Computed values

Cu2Ni2N in P4/mmm, #123 was studied in hybrid DFT (HSE06), where its magnetic moment per atom equals 0.19 Bohr magnetons per atom.
CdCrSeTe in R3m was studied in DFT-PBEsol, where its magnetic moment per atom equals 1.00 Bohr magnetons per atom.
Within DFT-PBE, MoV3O6 in R3, #146 (+1.2% uniaxial strain parallel to [0001]) (remark: doubtful) is found to have a magnetic moment per atom of 0.31 Bohr magnetons per atom.
Within DFT (r2SCAN), RuTiSr2O6 in P4/mmm, #123 (biaxially strained by +3.6% in the (100) plane, cell otherwise fixed) is found to have a magnetic moment per atom of 0.20 Bohr magnetons per atom.
Experiment gives In2EuAs2 (P63/mmc) a saturation moment per atom of 1.38 μB (single crystal, in a saturating field, 2 K, magnetization isotherm). Within DFT (r2SCAN), In2EuAs2 in P63/mmc, #194 is found to have a magnetic moment per atom of 1.40 Bohr magnetons per atom.
ThCr2Si2 in I4/mmm (+2% biaxial strain in the (001) plane) was studied in DFT-PBEsol, where its magnetic moment per atom equals 0.00 Bohr magnetons per atom.
RuRhCo2 in P3m1 (-1.5% biaxial strain in the (0001) plane) was studied in rSCAN, where its magnetic moment per atom equals 0.88 Bohr magnetons per atom.
Within DFT-PBE, Co3Cu4Al in P3m1 is found to have a magnetic moment per atom of 0.60 Bohr magnetons per atom.
Pd2Co5 in C2/m, #12 was studied in DFT-PBEsol, where its magnetic moment per atom equals 1.30 Bohr magnetons per atom.
WNiCa2O6 in I4/m, #87 was studied in DFT (r2SCAN), where its magnetic moment per atom equals 0.20 Bohr magnetons per atom.
Cr2InCuSe6 in R3, #146 was studied in DFT-PBEsol, where its magnetic moment per atom equals 0.44 Bohr magnetons per atom.
PtFe4 in I4/mmm was studied in DFT-PBE, where its magnetic moment per atom equals 2.19 Bohr magnetons per atom.
Within DFT (r2SCAN), NiMnCu2F7 in Imma, #74 is found to have a magnetic moment per atom of 0.67 Bohr magnetons per atom.
Mn2NCl in P3m1, #156 was studied in RPBE, where its magnetic moment per atom equals 0.84 Bohr magnetons per atom.
CoCrSi in Pnma, #62 was studied in DFT-PBE, where its magnetic moment per atom equals 0.00 Bohr magnetons per atom.
NiPtFe2 in Pmm2, #25 (biaxially strained by -1.5% in the (010) plane) was studied in DFT (r2SCAN), where its magnetic moment per atom equals 1.72 Bohr magnetons per atom.
NiCoFe2 in I-4m2, #119 was studied in DFT-PBEsol, where its magnetic moment per atom equals 1.80 Bohr magnetons per atom.
Sr3Fe2MoO9 in C2/m was studied in DFT (r2SCAN), where its magnetic moment per atom equals 0.33 Bohr magnetons per atom.
AlAgCo in F-43m, #216 was studied in LAK (remark: not the ground state), where its magnetic moment per atom equals 0.64 Bohr magnetons per atom.
VMn3Na2O8 in R-3m, #166 was studied in WC, where its magnetic moment per atom equals 0.74 Bohr magnetons per atom.
Ti2YLaO6 in Pm, #6 was studied in SCAN, where its magnetic moment per atom equals 0.20 Bohr magnetons per atom.
As measured, unstrained CoFe (Pm-3m) has a saturation moment per atom of 2.42 μB (ordered alloy). CoFe in P-3m1 (-1.5% biaxial strain in the (10-10) plane, other dimensions held) was studied in DFT-PBEsol (remark: doubtful), where its magnetic moment per atom equals 0.00 Bohr magnetons per atom.
Within DFT-PBEsol, NiPd in R-3m is found to have a magnetic moment per atom of 0.51 Bohr magnetons per atom.
In experiments on CrSBr (Pmmn), the saturation moment per atom is 0.9167 μB (orthorhombic layered van der Waals, single crystal, in a saturating field, magnetization). Within DFT (LDA), CrSBr in Pmmn, #59 is found to have a magnetic moment per atom of 1.00 Bohr magnetons per atom.